Simulation summary

## Ru
DFT (PBE) results
atomic volume: 13.8 Å³ per atom
expt.: volume = 13.57 Å³/atom (diffraction)

## Mg2GaAl3O8 (space group C2/m), -2.4% (100) biaxial strain
MACE-MPA-0 (machine-learned potential) results
E_strain: 11.64 meV atom⁻¹
mean in-plane normal stress in the tension-positive convention: -8.179 GPa

## MgHgZn2Te4 (space group P-4m2), [100] axis strained uniaxially by -1.5%
r2SCAN meta-GGA results
calculated band gap: 1.17 eV

## Ti3VC2N2 (space group R-3m), -1.6% uniaxial strain along [0001]
GFN1-xTB (tight binding) results
E_strain: 1.894 meV atom⁻¹
stress along the uniaxial loading direction (positive for tension): -4.983 GPa

## CoI2 (space group P-3m1)
LDA (VWN) results
density of states within about 0.2 eV of the Fermi energy: 0.885 states/eV per atom
avg. Fermi velocity vF: 2.367 10⁵ m/s
spin polarization near EF: 86.85 %
maximum spin magnetic moment on a single atom: 0.869 μB

## Zn2SbI (space group P3m1)
r²SCANh results
calculated band gap: 0.29 eV

## Bi2Te3, two-dimensional (2D) nanosheet
HSE03 results
calculated direct band gap: 1.681 eV

## β1-Ni3Si, +2.4% (111) biaxial strain
DFT (PBE) results
atomic volume: 11.1 Å³ per atom

## half-Heusler MgAuSn (space group F-43m), under uniaxial strain of +2.4% in the [110] direction, other dimensions fixed
PBE+D3+SOC results
density of states within about 0.2 eV of the Fermi energy: 0.342 states/eV per atom
avg. Fermi velocity vF: 9.223 10⁵ m/s

## CaCu2O2 (space group I4_1/amd), shear strain of +0.75% between the [110] and [001] directions
PET-OMAD-S (machine-learned potential) results
E_strain: 0.041 meV atom⁻¹
τ_shear: 0.152 GPa

## MnTa2O6 (space group P4_2/mnm), lattice parameters set to MgTa2O6 values
PBE+U results
magnetic moment: 0.56 μ_B/atom

## Si3N4 (space group Fd-3m), lattice parameters set to Ge3N4 values
DFT (PBEsol) results
lowest zone-center optical phonon frequency (negative if imaginary): 238.9 cm-1
mean electronic dielectric constant ε∞: 6.140
direction-averaged n(0): 2.478
birefringence Δn (ne − no): 0.000
expt.: unstrained Si3N4 (P63/m): electronic permittivity = 4; unstrained Si3N4 (amorphous): refractive index = 2 (at 1060 nm, 298 K)

## InGaAlSb3 (space group Imm2)
DFT (PBEsol) results
calculated direct band gap: 0.200 eV

## Ba2Mg2FeF10 (space group C2/m)
r2SCAN meta-GGA results
calculated Eg sampled on the k-grid (possibly larger than the full-zone gap, set to 0 when less than 0.1 eV): 1.05 eV

## GeBi2S2Te2, two-dimensional (2D) nanosheet
DFT (PBE) results
calculated direct band gap: 0.455 eV

## η-Hf3N2 (space group R-3m)
RPBE results
density of states within about 0.2 eV of the Fermi energy: 0.292 states/eV per atom